Computed values

DFT-r2SCAN run on Ba₂BiZnO₆ (Fm-3m, no. 225) finished: calculated VBM–CBM gap = 0.00 eV
r2SCANh run on BaCuO2 (P42/mmc) finished: calculated VBM–CBM gap = 1.48 eV
DFT-PBEsol run on Cu₂₄AsSe₆S₅ (P1, no. 1) finished: calculated VBM–CBM gap = 0.00 eV
DFT-HSE06 run on ScIrO₄ (P2₁/c, no. 14) finished: calculated VBM–CBM gap = 1.21 eV
DFT-HSE06 run on double perovskite tricalcium tungstate finished: calculated VBM–CBM gap = 4.70 eV [lab value: band gap 3.6 eV (powder, diffuse reflectance)]
DFT-HSE06 run on aluminium chromate (R-3, no. 148) finished: calculated VBM–CBM gap = 3.70 eV
DFT-HSE06 run on Na8Al6Si6O25 (P23) finished: calculated VBM–CBM gap = 2.43 eV
DFT-r2SCAN run on MgRh₂Sn₂ (P-3m1, no. 164) finished: calculated VBM–CBM gap = 0.00 eV
DD-r2SCANH with spin-orbit coupling run on Zr₃Ti₆SbO₂₀ (P1, no. 1) finished: calculated VBM–CBM gap = 2.59 eV
DFT-HSE06 run on Ba4Nb3F23 (Cc) finished: calculated VBM–CBM gap = 6.33 eV
DD-r2SCANH with spin-orbit coupling run on Na₃Ge₃TaSi₂O₁₄ (P321, no. 150) finished: calculated VBM–CBM gap = 6.57 eV
DFT-HSE06 run on LaO(O₃) (Pcca, no. 54) finished: calculated VBM–CBM gap = 2.71 eV
r2SCAN+rVV10 run on Ba3PS (P3m1) finished: calculated VBM–CBM gap = 0.00 eV
DFT-HSE06 run on GaSeI (R3m) finished: calculated VBM–CBM gap = 0.90 eV
DFT-HSE06 run on Ag₂GeS₃ (Cmc2₁, no. 36) finished: calculated VBM–CBM gap = 1.65 eV [lab value: band gap 2.04 eV (powder, UV-vis diffuse reflectance)]
DFT-HSE06 run on cubic yttrium sesquioxide finished: calculated VBM–CBM gap = 5.65 eV [lab value: band gap 5.6 eV (cubic)]